compound & symmetry & case & measured & functional & remark & result \\
\hline
tetragonal Co-Au-Ag-Cd compound CoAu3AgCd3 & P4mm & -0.8% [001] uniaxial strain & - & PBE & - & lattice constant a 4.281 Å; lattice constant c 7.920 Å; density 12.53 g/cm³; mean distance to the nearest neighbour 2.872 Å; shortest distance from Co to its first shell of neighbours 2.799 Å; longest distance from Co to its first shell of neighbours 3.027 Å \\
monoclinic HfPt3Si4 (hafnium platinum silicide) & Pm & +2.4% [100] uniaxial strain & - & PBE & - & volume 16.5 Å³/atom \\
trigonal Ti-Ag-Cu compound Ti2AgCu3 & P3m1 & - & - & SevenNet-0 (machine-learned potential) & - & lowest optical phonon at the zone centre (negative if imaginary) 47.01 cm⁻¹ \\
1T-PtS2 & P-3m1 & -1.2% biaxial strain in the (0001) plane & PtS2 (P-3m1): highest zone-centre phonon = 343 cm⁻¹ (film, Raman) & rev-vdW-DF2 & without LO-TO splitting & highest zone-center phonon 331 cm-1 \\
tetragonal CuZn2InSe4 (copper zinc indium selenide) & I-42m & under 2 GPa pressure & - & PET-MAD-S 1.6+D3(BJ) (machine-learned potential) & - & lowest optical phonon at the zone centre (negative if imaginary) 58.85 cm⁻¹ \\
trigonal TiSSe & P-3m1 & under 2 GPa pressure & - & optB88-vdW & - & density of states within about 0.2 eV of the Fermi level 0.256 states/eV per atom \\
tetragonal Li2PbTiO4 (lithium lead titanium oxide) & I-4m2 & under 4 GPa pressure & - & PET-OMat-S+D3(BJ) (machine-learned potential) & - & volume 12.0 Å³/atom \\
W2MoSi6 & Fmmm & - & - & PBE & doubtful & density of states within about 0.2 eV of the Fermi level 0.087 states/eV per atom \\
cubic Li-Ag-In compound Li2AgIn & F-43m & - & - & r2SCAN & - & theoretical band gap 0.00 eV \\
Ba2AlTaSe6 & P4/mmm & at 2 GPa & - & SevenNet-0 (machine-learned potential) & - & volume 26.4 Å³/atom \\
monoclinic ordered Cd2In0.5Ga0.5O3 & P2/m & - & - & r2SCAN & - & volume 13.1 Å³/atom \\
CdI2-type IrTe2 & - & under biaxial strain of +2% in the (0001) plane & - & PBE+D3(BJ) & - & density of states within about 0.2 eV of the Fermi level 0.600 states/eV per atom; mean Fermi velocity 5.728 10⁵ m/s; energy relative to the unstrained cell 9.479 meV/atom; mean in-plane stress, positive in tension 3.135 GPa \\
Ba2TiSnO6 & P4/mmm & -1.6% biaxial strain in the (100) plane & - & PBE & - & volume 13.6 Å³/atom \\
orthorhombic BaMg2S3 (barium magnesium sulfide) & Cmcm & - & - & PBE & - & hole mass (harmonic mean over directions) 1.753 m_e \\
zinc-blende GaAs & F-43m & under 3 GPa pressure & GaAs (F-43m) at ambient pressure: volume = 22.59 Å³/atom (diffraction) & PBEsol & - & volume 21.8 Å³/atom \\
Fe3Ni2 & C2/m & -0.75% uniaxial strain along [001] & - & PBE & - & lattice constant a 11.72 Å; lattice constant b 4.026 Å; lattice constant c 2.449 Å; density 8.278 g/cm³; mean distance to the nearest neighbour 2.437 Å; shortest distance from Fe to its first shell of neighbours 2.434 Å \\
trigonal ordered VSe1.5Te0.5 & P3m1 & - & - & LDA & - & density of states within about 0.2 eV of the Fermi level 0.852 states/eV per atom; spin polarisation near the Fermi level -0.25 %; largest spin moment on one atom 0.216 μB \\
tetragonal Sr4As2O & I4/mmm & - & - & PBE & - & theoretical band gap 1.19 eV \\
orthorhombic ZnSnCSe & I212121 & uniaxial [010] strain of +1.5%, laterally clamped & - & PBE & - & energy relative to the unstrained cell 1.386 meV/atom; uniaxial stress, positive in tension 1.686 GPa \\
monoclinic WMo6C7 (tungsten molybdenum carbide) & Cm & (100) in-plane biaxial strain of +2%, no out-of-plane cell relaxation & - & PBE & doubtful & energy relative to the unstrained cell 20.70 meV/atom \\
tetragonal ordered KTa0.5Nb0.5O3 & P4/mmm & +1.8% [001]/[100] shear strain & - & r2SCAN+D3(BJ)-ATM & doubtful & electron effective mass 0.43 m_e \\
brunogeierite (GeFe2O4) & - & under biaxial strain of -1.2% in the (110) plane & - & PBEsol & - & magnetic moment 1.14 μB/atom \\
ilmenite-type AgBiO3 & - & under biaxial strain of -2.4% in the (0001) plane & unstrained AgBiO3 (R-3): a = 5.641, c = 16.118 Å (neutron powder diffraction); unstrained AgBiO3 (ilmenite-type, R-3): density = 8.18 g/cm³ (296 K, from unit cell, neutron powder diffraction) & PBEsol & - & lattice constant a 5.566 Å; lattice constant c 15.98 Å; density 8.477 g/cm³; mean distance to the nearest neighbour 2.157 Å; shortest distance from Bi to its first shell of neighbours 2.121 Å; longest distance from Bi to its first shell of neighbours 2.187 Å \\
monoclinic CsSrCl3 (cesium strontium chloride) & Cm & - & - & LDA & - & theoretical smallest direct gap 4.900 eV \\
tetragonal VMnN (vanadium manganese nitride) & I-4m2 & - & - & PBE & doubtful & volume 10.1 Å³/atom \\
hexagonal FeTe (iron telluride) & P63/mmc & - & - & WC & - & theoretical band gap 0.00 eV \\
hexagonal ReSSe & P-6m2 & - & - & LDA & - & density of states within about 0.2 eV of the Fermi level 0.838 states/eV per atom \\
rhombohedral YInGa2O6 (yttrium indium gallium oxide) & R3 & under biaxial strain of +2% in the (10-10) plane & - & PBEsol & - & theoretical smallest direct gap 2.102 eV \\
Sc2SeTe2 & - & two-dimensional crystal & - & PBE & - & theoretical smallest direct gap 1.046 eV \\
tetragonal ordered Sc0.5Ga0.25Al0.25N & P4/mmm & - & - & vdW-DF-cx & - & shear modulus (Hill average) 158.0 GPa; Young's modulus (Hill average) 378.0 GPa; elastic constant C11 455.6 GPa; elastic constant C12 63.60 GPa; elastic constant C13 117.2 GPa \\
B3N2P & Imm2 & - & - & MACE-MPA-0 (machine-learned potential) & without LO-TO splitting & highest zone-center phonon 686 cm-1 \\
In3NSb2 & Immm & - & - & rev-vdW-DF2 & - & lattice constant a 3.282 Å; lattice constant b 5.357 Å; lattice constant c 15.96 Å; density 7.123 g/cm³; mean distance to the nearest neighbour 2.586 Å \\